Computed values

SCAN run on YReOs2Si2 (yttrium rhenium osmium silicide) (space group Cmmm, no. 65) (remark: doubtful: it includes the strain energy of another functional's geometry) finished: formation energy per atom = -0.4 eV/atom
PBEsol run on ordered Zr0.5Ti0.5Si0.5Ge0.5 (space group Pmm2, no. 25) finished: near-Fermi-level density of states (DOS, window half-width ≈ 0.2 eV) = 0.413 states/eV per atom
PET-OMat-S (machine-learned potential) run on LiCoO2 (space group P4/mmm) finished: total energy with respect to the R-3m structure = 155.2 meV/atom
PBE run on CoNi4Al5 (space group P4/mmm), +1% uniaxial strain along [100] finished: theoretical band gap = 0.0 eV
MACE-MPA-0 (machine-learned potential) run on CoGeRuSi (space group P4mm, no. 99) finished: V/N = 13 Å³/atom
PBE run on marcasite-type OsP2 (space group Pnnm) finished: conduction-band effective mass = 0.81 m₀
rSCAN run on C2CoN2S2, isolated sheet finished: net magnetic moment μ = 0.1 μ_B/atom
PBE run on ordered In0.5Ga0.25Al0.25N (space group Cm, no. 8), +1% axial strain in the [100] direction finished: largest Ga–ligand distance in the first coordination shell = 2.034 angstrom, avg. transverse strain ε_T = -0.266 %
HSE06@PBE run on ordered Ga0.75Al0.25As (space group Pm, no. 6), (001) plane strained biaxially by -1% finished: theoretical direct band gap = 1.492 eV [measured: Ga0.75Al0.25As (alloy, F-43m): band gap 1.81 eV (film, 300 K, direct, reflectivity)]
r²SCAN+D3(BJ) run on CuPt-ordered Ga0.5Al0.5As (space group R3m, no. 160) finished: theoretical band gap = 1.4 eV
rSCAN run on La2VMoN4 (lanthanum vanadium molybdenum nitride) (space group P-6m2, no. 187), (0001) plane strained biaxially by +3% finished: V/N = 13 Å³/atom
r2SCAN run on 10H-silicon carbide (space group P3m1, no. 156), (0001) plane strained biaxially by +1.2% finished: one-third of the trace of the high-frequency dielectric tensor = 6.667 [measured: unstrained SiC (phase not stated): electronic permittivity 6.52 (300 K)]
PBE run on CMoNTi (space group P3m1, no. 156) finished: cell length a = 2.935 angstrom, unit cell dimension c = 11.05 angstrom, volumetric mass density = 6.841 g/cc, mean NN distance = 2.161 angstrom, shortest center-to-vertex distance in the Ti coordination polyhedron = 2.126 angstrom, largest Ti–ligand distance in the first coordination shell = 2.232 angstrom
PBE run on PtPdNi2Ge4 (platinum palladium nickel germanide) (space group Pm, no. 6) finished: near-Fermi-level density of states (DOS, window half-width ≈ 0.2 eV) = 0.271 states/eV per atom
PBEsol run on ZrWC2 (zirconium tungsten carbide) (space group P4/mmm, no. 123) finished: frequency of the lowest Γ-point optical mode (negative values denote imaginary frequencies) = 167.8 cm⁻¹
GFN1-xTB (tight binding) run on InGa2N3 (indium gallium nitride) (space group P3m1, no. 156), (0001) plane strained biaxially by +3% finished: V/N = 15 Å³/atom
PBE0@PBE run on Ge6Si5Sn (space group Pmm2, no. 25), +1.5% axial strain in the [010] direction (remark: doubtful: the step to a band edge, which was taken from another method's bands, may not hold here) finished: theoretical direct band gap = 1.320 eV
PBEsol run on AuCo2BiO4 (gold cobalt bismuth oxide) (space group C2/m, no. 12), (001) plane strained biaxially by -3% finished: largest Bi–ligand distance in the first coordination shell = 2.281 angstrom, strain perpendicular to the (001) plane = 2.547 %
EAM (force field) run on L10 NiFe (space group P4/mmm), +0.75% uniaxial strain along [001] finished: V/N = 10 Å³/atom [measured: unstrained NiFe (P4/mmm): volume 11.49 Å³/atom (diffraction)]
r²SCAN+D3(BJ) run on AlB5N6 (space group P-62m, no. 189) finished: hole effective mass (harmonic mean over directions) = 0.965 m₀
PBEsol run on delta′-niobium nitride (space group P63/mmc, no. 194), +2.4% axial strain in the [0001] direction finished: near-Fermi-level density of states (DOS, window half-width ≈ 0.2 eV) = 0.194 states/eV per atom, avg. Fermi velocity v_F = 4.304 10⁵ m/s, strain energy per atom = 10.42 meV/atom, axial stress under uniaxial loading (tensile positive) = 13.50 GPa
r2SCAN run on Li2MnMo3O8 (space group P63mc) finished: net magnetic moment μ = 0.4 μ_B/atom
r2SCAN run on SnWO5 (tin tungsten oxide) (space group Cc, no. 9), -3% axial strain in the [010] direction (remark: doubtful) finished: conduction-band effective mass = 1.36 m₀
PBEsol run on Fe3Ni3O8 (iron nickel oxide) (space group Imm2, no. 44), +1.6% axial strain in the [001] direction (remark: doubtful) finished: cell length a = 5.577 angstrom, cell parameter along the b axis = 5.703 angstrom, unit cell dimension c = 8.278 angstrom, volumetric mass density = 5.949 g/cc, mean NN distance = 1.892 angstrom, shortest center-to-vertex distance in the O coordination polyhedron = 1.862 angstrom
PBE run on Ca2Ni2Ge (calcium nickel germanide) (space group Fdd2, no. 43) finished: net magnetic moment μ = 0.0 μ_B/atom
rev-vdW-DF2 run on ordered W0.5Mo0.5Te2 (space group P-6m2, no. 187), at p = 4.5 GPa finished: cell length a = 3.467 angstrom, unit cell dimension c = 13.45 angstrom, volumetric mass density = 9.367 g/cc, mean NN distance = 2.712 angstrom, shortest center-to-vertex distance in the W coordination polyhedron = 2.716 angstrom, largest W–ligand distance in the first coordination shell = 2.716 angstrom
PBE run on wurtzite aluminum arsenide finished: C33 = 141.3 GPa, C44 = 31.67 GPa
PBEsol run on vanadium nitride (VN) (space group Fm-3m, no. 225), at p = 9 GPa finished: V/N = 8 Å³/atom [measured: VN (Fm-3m) at ambient pressure: volume 8.82 Å³/atom (293 K, diffraction)]
SevenNet-0 (machine-learned potential) run on Pd-Ni-Sn compound Pd2NiSn (space group Pmmn, no. 59) finished: incompressibility = 162 GPa
HSE06 run on ordered KTa0.5Nb0.5O3 (space group Amm2, no. 38), biaxially strained by +1.5% in the (001) plane, cell otherwise fixed finished: theoretical direct band gap = 3.086 eV
LDA run on CNi6Sn2 (space group P-62m, no. 189) finished: V/N = 12 Å³/atom
rev-vdW-DF2 run on AlGeNTi (space group P-6m2, no. 187), at p = 1.5 GPa finished: cell length a = 3.067 angstrom, unit cell dimension c = 15.60 angstrom, volumetric mass density = 4.220 g/cc, mean NN distance = 2.353 angstrom